According to r2SCAN+rVV10, half-Heusler NbRuSb has a cell volume per atom of 19.3 A^3/atom.
According to r2SCAN, cubic double perovskite Ba2ZnWO6 has a cell volume per atom of 13.4 A^3/atom. Experiment gives Ba2ZnWO6 (Fm-3m) a volume of 13.37 Å³/atom (diffraction).
According to r2SCAN+rVV10, the (021) surface of CaPb2O5 (space group C2/c) has a specific surface energy of 0.89 J m⁻².
At the Quantum ESPRESSO (PBE, unrelaxed) level, NiAl (B2) at Al richness 0.35 shows a relative surface area of {100} faces of 1.33 % and a mean work function of 4.88 eV.
At the r2SCAN+rVV10 level, the monoclinic Zr11Te8(001) surface (space group P2/m) shows a specific surface energy of 0.48 J m⁻².
At the r2SCAN+rVV10 level, Ba2Nb4O7 (space group I4/mmm) shows a cell volume per atom of 14.4 A^3/atom.
At the r2SCAN level, SiO2: α-quartz with 2 F and 2 H added, and 1 O removed, in charge state +2, structure a57345 shows an E − E_start of -1.18 eV.
At the PBEsol level, three-coordinate F in the HfO2 layer of a HfO2 (3 nm)/SiO2 (1.45 nm) gate stack with an interface dipole of −0.14 V shows a SiO2-equivalent thickness of 2.13 nm.
At the r2SCAN level, orthorhombic Y2ScPd (space group Pnma) (remark: the magnetic order is undecided) shows a net spin moment of 0.12 μB per atom.
At the Quantum ESPRESSO (PBE, charged gate) level, the electron-doped CN/Si2/Br slab (ε = +2%, n2D = 2.5×10¹³ cm⁻²) shows a gate bias of -1.27 V and a t_CET of 1.69 nm.
According to r2SCAN+rVV10, Sr2AlVO6 (space group Fm-3m) has a cell volume per atom of 10.8 A^3/atom.
At the r2SCAN level, hexagonal NiBe4Al (space group P63mc) shows a formation energy from the elements of -0.28 eV atom⁻¹.
At the r2SCAN+rVV10 level, CsPb2Cl9 (space group P63/mmc) shows a net spin moment of 0.00 μB per atom.
At the RPBE level, the orthorhombic Np3Ge5Si2(010) surface (space group Cmmm) shows an adsorption energy of atomic hydrogen at the GGA-RPBE level of -0.15 eV, a ΔE_ads(CO) at the RPBE level of -1.10 eV and a RPBE adsorption energy difference ΔE_H − ΔE_CO of 0.95 eV.
According to r2SCAN, hexagonal WB4 (space group P63/mmc) has a cell volume per atom of 8.3 A^3/atom.
At the vdW-DF3-opt2 level, hexagonal PTeI (space group P63mc) shows a volumetric mass density of 5.39 g/cm^3 and an E_compound − E_competing phases of 78 meV/atom.